- HfTi7Si8 in Cm, #8, uniaxial [010] strain of -0.8%: PBE computed band gap Eg 0.00 eV
- Sr2NbTiO6 in I4/m, #87: PBE electronic density of states near the Fermi level (within about 0.2 eV) 0.213 states/eV per atom
- Sn2ZrTiO6 in Pmm2, #25, uniaxial [010] strain of -1.5%: rev-vdW-DF2 (remark: doubtful) me* 0.52 m_e
- PtPd2NiGe4 in Pm, #6: PET-OMAD-S (machine-learned potential) V/N 15.3 Å^3/atom
- Ga5P4As in R3m, #160: PBE lowest optical-branch frequency at the BZ center (negative for an imaginary mode) 51.16 cm-1
- TaNbCN in R3m, #160, (0001) in-plane biaxial strain of +2%: MACE-MPA-0 (machine-learned potential) V/N 11.4 Å^3/atom
- LiGaS2 in P3m1, #156: PBE me* 0.19 m_e
- monoclinic RhBi2: r2SCAN a 6.955 Å, lattice constant b 6.867 Å, c-axis length 7.009 Å, D_calc 11.60 g/cm³, avg. NN distance rNN 2.717 Å, angle β between the conventional lattice vectors a and c 117.0 degrees [measured: a = 6.924, b = 6.795, c = 6.959 Å (monoclinic alpha phase, single crystal, single-crystal X-ray diffraction, on the paper's own axes), density 11.86 g/cm³ (arsenopyrite, 298 K)]
- CsRe2P2 in I4/mmm, #139: LDA (remark: without LO-TO splitting) highest phonon wavenumber at q = 0 (without LO–TO splitting) 406 cm-1
- HfGeSiN4 in Pm, #6: PBEsol D_calc 6.271 g/cm³, avg. NN distance rNN 1.821 Å, a 7.765 Å, lattice constant b 3.135 Å, c-axis length 7.975 Å, angle β between the conventional lattice vectors a and c 113.9 degrees
- TaAs in I41md, #109: PBEsol (remark: without LO-TO splitting) highest phonon wavenumber at q = 0 (without LO–TO splitting) 259 cm-1 [measured: highest zone-centre phonon 260.9 cm⁻¹ (non-centrosymmetric body-centred tetragonal, single crystal, 300 K, polarized Raman scattering)]
- AlPS4 in P-42c, #112, (001) in-plane biaxial strain of +0.8%: HSE06 computed band gap Eg 3.53 eV
- Cd3ZnSe4 in P-43m, #215: PBEsol arithmetic mean of the Voigt and Reuss shear moduli 18.07 GPa, E_VRH 48.89 GPa, elastic stiffness constant C11 69.81 GPa, elastic stiffness constant C12 48.28 GPa, elastic stiffness constant C44 25.55 GPa
- In6N5P in P3m1, #156, (0001) in-plane biaxial strain of +1.6%: PET-OMAD-S (machine-learned potential) V/N 17.2 Å^3/atom
- GaB2N2P in P3m1, #156: LDA lowest optical-branch frequency at the BZ center (negative for an imaginary mode) 148.2 cm-1
- CaMg4Y in F-43m, #216: r2SCAN electronic density of states near the Fermi level (within about 0.2 eV) 0.622 states/eV per atom
- TaVMoO8 in P1, #1, P1 configuration, 80% heteroatomic pairs: r2SCAN+rVV10 V/N 13.2 Å^3/atom
- RbAu3AsI in P3m1: PET-OMat-S (machine-learned potential) ΔHf -0.32 eV atom⁻¹
- Ge3Si in C2/m, #12, uniaxial [001] strain of +3%: LDA V/N 21.9 Å^3/atom
- Cd3ZnTe4 in Cmmm: WC electronic density of states near the Fermi level (within about 0.2 eV) 0.270 states/eV per atom
- TlInSeTe in Ima2, #46, (010) in-plane biaxial strain of -2%: PBEsol (remark: doubtful: the gap is so narrow that the bands may be inverted) me* 0.39 m_e
- BaCuB2O5 in C2, +4.5% biaxial strain in the (001) plane: PBE V/N 14.1 Å^3/atom [measured: unstrained BaCuB2O5 (C2): volume 13.04 Å³/atom (diffraction)]
- cubic PbZrO3, relaxed from Pmmm: PBEsol D_calc 8.144 g/cm³, avg. NN distance rNN 2.238 Å, a 4.134 Å, minimum distance from Pb to any other atom 2.923 Å [measured: density 7.9826 g/cm³ (cubic perovskite, 520 K, X-ray density from lattice constant), a = 4.16 Å (cubic perovskite, paraelectric, 523 K)]
- CdHgSSe in P3m1, #156: LDA (remark: without LO-TO splitting) highest phonon wavenumber at q = 0 (without LO–TO splitting) 261 cm-1
- Li2MgPb in Fm-3m, #225, lattice parameters set to Li2CdPb values: r2SCAN (remark: without LO-TO splitting) highest phonon wavenumber at q = 0 (without LO–TO splitting) 318 cm-1
- Zn3SSeTe in P3m1, #156: LDA+SOC electronic density of states near the Fermi level (within about 0.2 eV) 0.248 states/eV per atom
- Ga2AlNAs2 in P3m1: r2SCAN V/N 18.4 Å^3/atom
- HfZrO4 in I41/a, #88, uniaxial [001] strain of +1.5%: r2SCAN average strain perpendicular to the loading direction -0.154 %
- Sc3AlN4 in P-43m, #215, uniaxial [110] strain of -1.5%: r2SCAN computed band gap Eg 2.90 eV
- Ta2Mo2SeTe7 in Pm, #6, (001) in-plane biaxial strain of +2.25%: r2SCAN+SOC electronic density of states near the Fermi level (within about 0.4 eV) 0.436 states/eV per atom
- FeCoPdNi in Pmmm, #47: r2SCAN electronic density of states near the Fermi level (within about 0.2 eV) 0.451 states/eV per atom, degree of spin polarisation around EF -39.96 %, maximum site-projected spin moment 3.123 μ_B
- CoAl3 in Pm-3m, #221: AM05 computed band gap Eg 0.00 eV